First-principles data

1. Cd2AsN3 (space group Cmc21): GGA-PBEsol volume 13.9 Å³/atom
2. Bi2YInO6 (space group Pc), +2.4% biaxial strain in the (001) plane: GGA-PBEsol volume 14.8 Å³/atom
3. YOI (space group R-3m): rev-vdW-DF2 volume 23.4 Å³/atom
4. beta2-Na2UF6: GGA-PBEsol volume 12.7 Å³/atom; vs expt.: Na2UF6 (P3): volume 13.01 Å³/atom (diffraction)
5. Cu2CaGeSe4 (space group I-42m): r²SCAN volume 24.0 Å³/atom
6. Cu6AlGe (space group P4/mmm): r2SCAN+rVV10 volume 12.1 Å³/atom
7. K2CAs2 (space group I4/mmm): r²SCAN (remark: doubtful: it relaxed to a cell whose proportions differ from the given one's by over 8%) volume 38.0 Å³/atom
8. Ru3Si (space group Fm-3m): r²SCAN volume 13.6 Å³/atom
9. Bi2PTe3 (space group Cm): r2SCAN+D3(BJ) volume 32.0 Å³/atom
10. TaNbPd6 (space group P21/m): PET-MAD-S 1.6 (machine-learned potential) volume 15.3 Å³/atom
11. cubic BAs (space group F-43m): GFN1-xTB (tight binding) volume 13.1 Å³/atom; vs expt.: volume 13.63 Å³/atom (diffraction)
12. MgAl2Se4 (space group Aem2): HSE volume 25.5 Å³/atom